DFT results

Task: estimate the PET-OMat-S (machine-learned potential) result for CoNiO2 (P2/m, No. 10) (remark: doubtful).
Answer: volume 9.6 Å³ per atom

Q: What does DFT (PBEsol) give for Sc3SnB (Pm-3m, No. 221) (pressure: 6 GPa)?
A: The volume is 18.4 Å³ per atom.
In the lab, Sc3SnB (Pm-3m) at ambient pressure shows a volume of 19.10 Å³/atom (diffraction).

Task: estimate the DFT (PBEsol) result for Mg2LaTe3F (P-6m2, No. 187) ((0001) biaxial strain, ε = +2.4%).
Answer: energy relative to the unstrained cell 11.03 meV/atom and mean in-plane stress, positive in tension 2.915 GPa

Q: What does r2SCAN meta-GGA give for a sheet of HfTiS2Se2 (uniaxial strain of +1.6% parallel to the shortest primitive vector)?
A: The ionization potential is 5.85 eV.

Task: estimate the SevenNet-l3i5 (machine-learned potential) result for AuIn4 (I4/mmm, No. 139) (remark: without LO-TO splitting).
Answer: top optical phonon 92 cm⁻¹

Q: What does r²SCAN+rVV10 give for Ca2ZrGeO6 (Amm2, No. 38)?
A: The energy of formation is -2.98 eV per atom.

Q: What does PBEsol+D3(BJ) give for BaLaBiH8 (C2, No. 5)?
A: The mean electron mass is 0.58 electron masses.

Q: What does PBE0@PBE give for Sn3GeSi2N8 (Pm, No. 6) ((010) biaxial strain, ε = +0.8%)?
A: The computed band gap is 3.01 eV.

Q: What does revPBE give for RuPtAg2Al8 (C2, No. 5)?
A: The energy of formation is -0.20 eV per atom.

Q: What does MACE-MPA-0 (machine-learned potential) give for IrPtSi2 (P21/m, No. 11) ((010) biaxial strain, ε = +1%)?
A: The energy relative to the unstrained cell is 2.652 meV/atom and the mean in-plane stress, positive in tension is 2.835 GPa.

Task: estimate the DFT (PBEsol) result for a sheet of TaNbS2Se2 (uniaxial strain of -2% parallel to the shortest primitive vector).
Answer: work function 5.03 eV

Q: What does PBE+D3(BJ) give for Ga2Al3As4P (R3m)?
A: The energy of formation is -0.41 eV per atom.

Q: What does DFT (PBEsol) give for ReMoS2Te2 (P3m1, No. 156) ((0001) biaxial strain, ε = +1.6%)?
A: The density of states within about 0.2 eV of the Fermi level is 0.477 states/eV per atom.

Task: estimate the r2SCAN meta-GGA result for InAl3N4 (Cm, No. 8) (under uniaxial strain of +3% in the [010] direction).
Answer: volume 11.8 Å³ per atom

Q: What does MACE-MPA-0 (machine-learned potential) give for Ti2HfCN2 (I4/mmm, No. 139) (under uniaxial strain of -3% in the [001] direction)?
A: The volume is 10.4 Å³ per atom.

Task: estimate the r2SCAN meta-GGA result for Mn6RuPtN2 (P4/mmm, No. 123).
Answer: density of states within about 0.2 eV of the Fermi level 0.681 states/eV per atom, spin polarisation near the Fermi level 28.24 % and largest spin moment on one atom 3.404 μB

Task: estimate the PBE0@PBE result for monoclinic GaAlO3 (C2/m, No. 12) ((001) biaxial strain, ε = +1.5%).
Answer: computed band gap 5.69 eV
As measured, GaAlO3 (alloy, R-3c) has a band gap of 6.45 eV (film, XPS energy-loss onset).

Q: What does PET-OMat-S+D3(BJ) (machine-learned potential) give for β-MgCl2 (ε_biax = +1.5% in the (0001) plane, all other strains zero)?
A: The energy relative to the unstrained cell is 2.726 meV/atom and the mean in-plane stress, positive in tension is 1.303 GPa.

Task: estimate the PET-OMat-S (machine-learned potential) result for CoPt2Si6 (Immm, No. 71) (remark: without LO-TO splitting).
Answer: top optical phonon 396 cm⁻¹

Q: What does DFT-LDA give for NiSn (Pnma, No. 62) (under uniaxial strain of -2.25% in the [001] direction)?
A: The density of states within about 0.2 eV of the Fermi level is 0.277 states/eV per atom, the energy relative to the unstrained cell is 0.447 meV/atom and the uniaxial stress, positive in tension is -0.475 GPa.

Task: estimate the PBE+D3(BJ) result for Al2PAs (P3m1, No. 156).
Answer: volume 21.5 Å³ per atom

Task: estimate the SevenNet-l3i5+D3(BJ) (machine-learned potential) result for ZnSnO2 (P4mm).
Answer: volume 16.4 Å³ per atom

Task: estimate the optB88-vdW result for SnGe2O6 (P1) (P1 order with 67% unlike pairs).
Answer: energy relative to the C2 order with 67% unlike pairs -0.028 meV/atom

Q: What does HSE06 hybrid DFT give for a sheet of HfZrSe4 (+3% uniaxial strain along a shortest lattice vector)?
A: The computed band gap is 1.10 eV.

Q: What does PET-MAD-S 1.6 (machine-learned potential) give for TaNbN2 (P-6)?
A: The energy of formation is -1.37 eV per atom.

Task: estimate the EAM (force field) result for CuAl7 (C2/m, No. 12) ((001) biaxial strain, ε = -1.2%).
Answer: volume 14.6 Å³ per atom

Q: What does DFT (PBE) give for a sheet of PbSnO2 (+3.2% biaxial strain in its plane)?
A: The ionization potential is 4.51 eV.

Q: What does PBE+D3 give for rock-salt MgSe?
A: The computed band gap is 1.62 eV.
In the lab, MgSe (zinc blende, F-43m) shows a band gap of 4.05 eV (300 K).

Q: What does PET-OMat-S (machine-learned potential) give for CdSnTe3 (R3m, No. 160) (under uniaxial strain of +1.5% in the [1-100] direction)?
A: The volume is 30.9 Å³ per atom.

Q: What does PBE0@PBE give for Sn3Ge3N8 (R3)?
A: The computed smallest direct gap is 2.497 eV.

Q: What does DFT (PBEsol) give for FeCoNi (P3m1) (+1.5% uniaxial strain along [0001])?
A: The lattice constant a is 2.449 Å, the lattice constant c is 6.189 Å, the density is 8.960 g/cm³, the mean distance to the nearest neighbour is 2.449 Å, the shortest distance from Ni to its first shell of neighbours is 2.449 Å and the longest distance from Ni to its first shell of neighbours is 2.499 Å.

Q: What does SevenNet-l3i5 (machine-learned potential) give for Ba2TiCrO6 (P4/mmm, No. 123)?
A: The elastic constant C44 is 97.10 GPa, the Poisson's ratio (Hill average) is 0.273, the longitudinal speed of sound in a polycrystal is 6.590 km/s, the transverse speed of sound in a polycrystal is 3.681 km/s and the elastic Debye temperature is 518.1 K.